Computed values

r2SCAN predicts that the neutral V_Se defect (site 2 of 3) in monoclinic Cd4Hg3Se3Te4 (Cm, no. 8) (42-atom cell, μ_i = μ_i(pure element)) has a defect formation enthalpy ΔH_f of 2.1 eV.
r2SCAN+SOC predicts that the (010) surface plane of monoclinic BaPd2SbSn (P21/m, no. 11) (slab thickness = 9.3 Å) (remark: doubtful) has a density of electronic states g(E) within roughly 0.2 eV on either side of the Fermi level of 0.642 states/eV per atom.
rVV10 gives a freestanding sheet of monoclinic C3N2H4I (C2/m, no. 12) (layer number N = 1) an electron affinity of 3.2 eV.
rVV10 predicts that Ca substituting for Zr in 1T-ZrTe2 (P-3m1) (1 in 9) (remark: doubtful) has a density of electronic states g(E) within roughly 0.4 eV on either side of the Fermi level of 0.321 states/eV per atom.
TM predicts that the (11-20) surface plane of rhombohedral Ag2AuPt (R-3m, no. 166) (slab thickness = 5.6 Å) has a calculated bandgap of 0.0 eV.
r2SCAN predicts that the neutral Al_Mo defect (14-fold site) in rhombohedral AlMo4Nb2Ti (R-3m, no. 166) (32-atom supercell) has a density of electronic states g(E) within roughly 0.4 eV on either side of the Fermi level of 0.933 states/eV per atom.
optB88-vdW predicts that the Sr_Ba defect in hexagonal BaLiP (P-6m2, no. 187) (site fraction 1/8) (remark: doubtful: it includes the strain energy of another functional's geometry) has a substitutional energy of 0.0 eV.
optPBE-vdW gives the Au_Rh defect in tetragonal InMg2NbRh4 (P4/mmm, no. 123) (site fraction 1/16) (remark: doubtful: it includes the strain energy of another functional's geometry) a substitutional energy of 1.1 eV.
MACE-MPA-0 (machine-learned potential) predicts that CaZn4Al2 (I4/mmm) has a polycrystalline shear modulus in the Voigt-Reuss-Hill approximation of 16.70 GPa, an isotropic Young's modulus in the Voigt–Reuss–Hill (VRH) scheme of 45.40 GPa, an elastic constant C11 of 76.32 GPa, an elastic constant C12 of 47.72 GPa, an elastic constant C13 of 31.70 GPa and an elastic constant C33 of 109.9 GPa.
LDA gives trigonal CGe3Si2 (P3m1, no. 156) a density of electronic states g(E) within roughly 0.2 eV on either side of the Fermi level of 0.134 states/eV per atom.
OFR2 predicts that the Mo_Mn defect in tetragonal MgMnPt2 (P4/mmm, no. 123) (site fraction 1/8) (remark: not the ground state; doubtful: it includes the strain energy of another functional's geometry) has a substitutional energy of 1.9 eV.
r2SCAN predicts that the neutral In_i defect in cubic In7Ir3 (Im-3m, no. 229) (40-atom simulation cell, Ir-rich chemical potentials) (remark: doubtful) has a defect formation enthalpy ΔH_f of 2.1 eV.
PBEsol gives the (101) surface of TlSe-type TlInTe2 (I4/mcm) (10.8 Å film) an average nearest-neighbor distance of 2.894 Å, a film thickness measured between the outermost atomic centers of 9.014 Å and a minimum distance between any two atoms of 2.646 Å.
PBEsol predicts that tetragonal MnRh2Ti (P4/mmm, no. 123) has a density of electronic states g(E) within roughly 0.4 eV on either side of the Fermi level of 0.512 states/eV per atom, a spin polarization near the Fermi level of 4.83 % and a maximum site-projected spin moment of 3.831 Bohr magnetons.
r2SCAN predicts that the Ta_V defect (15-fold site) in orthorhombic CV3 (Cmcm, no. 63) (site fraction 1/18) has a cell parameter a of 2.997 Å, a length of lattice vector b of 8.540 Å, a cell length c of 6.826 Å, an average distance from the dopant site to its 15 nearest neighbors of 2.708 Å and a per-atom volume change ΔV/V_0 of 1.829 %.
PET-OMat-S+D3(BJ) (machine-learned potential) predicts that CuInTe2 (Pmn21) has a polycrystalline shear modulus in the Voigt-Reuss-Hill approximation of 14.83 GPa, an isotropic Young's modulus in the Voigt–Reuss–Hill (VRH) scheme of 40.24 GPa, a Poisson's ratio (Hill) of 0.357, an isotropic aggregate V_P of 3.323 km s⁻¹, a shear sound speed (polycrystalline) of 1.567 km s⁻¹ and a Debye temperature derived from elastic moduli of 169.3 K. In experiments on CuInTe2 (I-42d), the longitudinal speed of sound is 3.52 km/s (at room temperature, by ultrasonic pulse-echo, on a polycrystal), the transverse speed of sound is 1.85 km/s (at room temperature, by ultrasonic pulse-echo, on a polycrystal) and the Debye temperature is 197.5 K (polycrystal, from elastic constants, pulse-echo overlap sound velocities). In experiments on CuInTe2 (chalcopyrite, I-42d), the Young's modulus is 64 GPa (ultrasound). In experiments on CuInTe2 (I-42d), the Poisson's ratio is 0.313.
r2SCAN+SOC predicts that the (100) surface of Pt2CuZn (I4/mmm) (5.9 Å film) has a density of electronic states g(E) within roughly 0.2 eV on either side of the Fermi level of 0.485 states/eV per atom.
SevenNet-l3i5 (machine-learned potential) gives the (110) surface of VPd (P4/mmm) (7.5 Å film) an E_surf of 1.9 J/m².
HISS predicts that the (010) surface plane of monoclinic Ag4Se4Si (Cm, no. 8) (slab thickness = 4.4 Å) has an electron affinity of 5.8 eV.
PBEsol gives monoclinic AuInSSe (Cm, no. 8) a cell parameter a of 7.359 Å, a length of lattice vector b of 4.245 Å, a cell length c of 7.075 Å, a crystallographic density D_x of 6.777 g/cm³, an average nearest-neighbor distance of 2.533 Å and an average nearest-neighbor distance around Se (CN = 4) of 2.502 Å.
HSE06 gives TlCO2H (Pnna) a calculated E_g (direct) of 4.679 eV.
PET-OMAD-S (machine-learned potential) gives the neutral V_Bi defect (next to 3 Ca and 4 Zn) in triclinic Bi3Ca2Zn2 (P-1, no. 2) (28-atom cell, μ_i = μ_i(pure element)) a defect formation enthalpy ΔH_f of 1.3 eV.
PBEsol predicts that the neutral V_Pd defect in trigonal Mg3Pd2RhY3 (P31m, no. 157) (27-atom cell, μ_i = μ_i(pure element)) has a defect formation enthalpy ΔH_f of 2.3 eV.
SCAN+rVV10 predicts that the neutral Al_Ag defect (next to 5 Ag and 7 Al) in monoclinic Ag3Al5 (P2/m, no. 10) (32-atom supercell) has a density of electronic states g(E) within roughly 0.4 eV on either side of the Fermi level of 0.296 states/eV per atom.